First-principles data

TlInI2 (space group Amm2, No. 38); HSE06+D3; V/N: 36 Å3/atom
Sr2SnSiO6 (space group Fm-3m); HSE06; ΔHf: -2.6 eV atom⁻¹
Mo5Si6 (space group I4/mmm, No. 139); r2SCAN; solar absorptance of a flat surface: 32 %; localized surface plasmon resonance quality factor −ε1/ε2 at 633 nm: 0.76; reflectivity R(λ = 633 nm): 66 %; reflectance difference between polarizations at 633 nm: 5 points; plasma frequency anisotropy ωp,mid/ωp,max along the principal axes: 1
SrPt3B (space group P4mm, No. 99); r2SCAN; net spin moment: 0.0 Bohr magnetons per atom
Li3Ge4Cl11 (space group P-1); r2SCAN; V/N: 25 Å3/atom
CdI2 (space group Pmma, No. 51); HSE06; computed Eg (direct): 2.69 eV [experiment: CdI2 (P63mc): smallest direct gap = 3.8 eV (at an unstated temperature, by optical reflectivity, on a single crystal)]
LiAgHgI4 (space group P222); TASK; computed smallest vertical gap minus fundamental gap at the TASK level: 0.07 eV
Na3SrPd (space group Cmcm, No. 63); r²SCAN+rVV10; V/N: 33 Å3/atom
NbB12 (space group Fm-3m, No. 225); r2SCAN; Fermi velocity (RMS average): 9.29 10⁵ m/s
Na4Mg5Se5Cl4 (space group I4/mmm, No. 139); r2SCAN; ε(0): 12
PbFCl-type YSF; r2SCAN; average frequency-normalised phonon broadening at 300 K at the r2SCAN level: 2.0 %; phonon thermal conductivity κph in the direction where it is highest, from the Boltzmann equation with r2SCAN at 300 K: 5.92 W m⁻¹ K⁻¹; phonon mean free path at which the normalized cumulative κL reaches 0.5 (BTE with r2SCAN, T = 300 K): 12.6 nm; isotopically pure average lattice thermal conductivity at 300 K (r2SCAN, BTE): 5.48 W m⁻¹ K⁻¹; τ_4ph⁻¹/τ_tot⁻¹ for heat-carrying modes (r2SCAN-BTE, T = 300 K): 6 %
S3O8 (space group Cm, No. 8); r²SCAN+rVV10; net spin moment: 0.0 Bohr magnetons per atom